Ti3ZrSi4 (Cm), +1% [100] uniaxial strain
functional: r²SCAN+D3(BJ)
volume: 15 Å³/atom

ZrHf2Se4Te2 (P3m1), at 2 gigapascals
functional: rVV10
volume: 26 Å³/atom

Fe5Zr (F-43m), at 5 gigapascals
functional: r²SCAN
lowest zone-center optical phonon frequency (negative if imaginary): 174.4 1/cm

Os2YP2 (I4/mmm)
functional: r²SCAN+rVV10
volume: 16 Å³/atom

CaRuNiSi2 (I-4m2), on the lattice of CaRuPtSi2
functional: GGA-PBEsol
ρ(300 K): 17 μΩ·cm

Ag2CsCl2I (P2_1/m)
functional: HSE06
remark: without LO-TO splitting
maximum zone-center phonon frequency (no LO-TO splitting): 205 1/cm

Pb3SnO6 (R-3)
functional: r²SCAN+rVV10
formation energy: -1.4 eV/atom

Zr2SSeTe2 (Imm2)
functional: HSE06
theoretical band gap E_g: 0.0 eV

AlLaS2 (Pmn2_1)
functional: PET-OMat-S (machine-learned potential)
formation energy: -1.5 eV/atom

TiPtAuAg (I-4m2)
functional: SG4
volume: 16 Å³/atom

ZrAuZn4 (P6/mmm)
functional: HSE06
formation energy: -0.3 eV/atom

Li2NaSbBr6 (R-3)
functional: LDA
volume: 26 Å³/atom

SnIr2Y (I4/mmm)
functional: MACE-MPA-0 (machine-learned potential)
elastic stiffness constant C44: 77.36 GPa
Poisson's ratio (Voigt–Reuss–Hill average): 0.325
polycrystalline P-wave velocity: 4.259 km/s
transverse elastic wave velocity in the polycrystal: 2.170 km/s
Debye temperature Θ_D from the average sound velocity: 274.0 K

Ni2FeMn3 (P4/mmm), (110) in-plane biaxial strain of -3%
functional: r²SCAN
net magnetic moment μ: 2.5 Bohr magnetons per atom

AgRuY2C (P4/mmm)
functional: MACE-MPA-0 (machine-learned potential)
volume: 20 Å³/atom

NbSe2Br2 (P-1)
functional: HSE06+D3(BJ)
volume: 24 Å³/atom
experimental value: volume 26.08 Å³/atom (diffraction)